Calculated properties

r2SCAN meta-GGA predicts that Lu7YO12 [I212121] has a stiffness matrix element C<sub>11</sub> of 245 GPa, a stiffness matrix element C<sub>12</sub> of 120 GPa, a stiffness matrix element C<sub>13</sub> of 120 GPa, a stiffness matrix element C<sub>22</sub> of 244 GPa, a stiffness matrix element C<sub>23</sub> of 120 GPa and a stiffness matrix element C<sub>33</sub> of 246 GPa.
r2SCAN with spin–orbit coupling predicts that n-type conduction in usovite (Ba<sub>2</sub>CaMgAl<sub>2</sub>F<sub>14</sub>) has a thermoelectric power (TEP) at 900 K with doping of 1e+18 per cubic centimetre of -552 μV/K, a thermoelectric power (TEP) at 900 K with doping of 1e+19 per cubic centimetre of -355 μV/K and a thermoelectric power (TEP) at 900 K with doping of 1e+20 per cubic centimetre of -169 μV/K.
r2SCAN+rVV10 predicts that hexagonal VW<sub>3</sub>Se<sub>8</sub> [#187] (at 600 K) has a frequency at which the normalised accumulated lattice thermal conductivity for 100 nm crystallites reaches 50% of 78 cm^-1 and a frequency at which the normalised accumulated lattice thermal conductivity for 100 nm crystallites reaches 90% of 122 cm^-1.
r2SCAN meta-GGA gives trigonal Er<sub>2</sub>O<sub>2</sub>Se [#164] an average Er vibrational frequency ω<sub>av</sub> of 136 cm^-1, an average O vibrational frequency ω<sub>av</sub> of 421 cm^-1 and an average Se vibrational frequency ω<sub>av</sub> of 158 cm^-1.
r2SCAN+U gives rhombohedral Ca<sub>3</sub>CoScO<sub>6</sub> [#167] an enthalpy of formation of -3.00 eV atom⁻¹.
r2SCAN+U and HSE06 gives perovskite HoVO<sub>3</sub> a static dielectric constant ε<sub>0</sub> of 18.2.
HSE06 with spin–orbit coupling predicts that p-type carriers in monoclinic BaTi<sub>2</sub>O<sub>5</sub> [#12] has a thermoelectric power (TEP) at 900 K with doping of 1e+18 per cubic centimetre of 746 μV/K, a thermoelectric power (TEP) at 900 K with doping of 1e+19 per cubic centimetre of 547 μV/K, a thermoelectric power (TEP) at 900 K with doping of 1e+20 per cubic centimetre of 349 μV/K and a thermoelectric power (TEP) at 900 K with doping of 1e+21 per cubic centimetre of 154 μV/K.
HSE06 with spin–orbit coupling predicts that monoclinic CuPSe<sub>4</sub> [#15] has a n<sub>i</sub>(600 K) of 2.7e+15 per cm³ and a n<sub>i</sub>(900 K) of 3e+17 per cm³.
Measurements on Na3MoO3N (Pmn21) find a volume of 15.96 Å³/atom (diffraction). r2SCAN meta-GGA predicts that Na3MoO3N [Pmn21] has an average volume per atom of 15.7 Å³ per atom.
r2SCAN+rVV10 and r2SCAN predicts that monoclinic Ag<sub>2</sub>CdSiTe<sub>3</sub>S [#8] has a peak center of the strongest Raman line of 214 cm^-1, a percent area of the most intense Raman band of 38, a scattering efficiency of the strongest Raman-active phonon of 5500 ×10⁻⁹ per cm per sr, a combined scattering efficiency of all Raman-active modes of 15000 ×10⁻⁹ per cm per sr and an average ion-clamped dielectric constant of 8.40.
r2SCAN meta-GGA predicts that monoclinic SrHfF<sub>6</sub> [#14] has an rms displacement of Sr along the a axis at 298 K of 0.117 Å, a square root of the b-axis mean-square displacement of Sr at 298 K of 0.115 Å, a √⟨u_c²⟩ of Sr at 298 K of 0.094 Å, an rms displacement of Hf along the a axis at 298 K of 0.099 Å, a square root of the b-axis mean-square displacement of Hf at 298 K of 0.099 Å and a √⟨u_c²⟩ of Hf at 298 K of 0.088 Å.
HSE06 hybrid DFT gives tetragonal CsRb<sub>2</sub>PdF<sub>5</sub> [#127] a high-frequency relative permittivity of 2.28, a refr. index of 1.51, a n<sub>max</sub> − n<sub>min</sub> of 0.019, a reflectivity below the band gap of 0.041 and an α<sub>el</sub> of 13.1 Å³ per formula unit.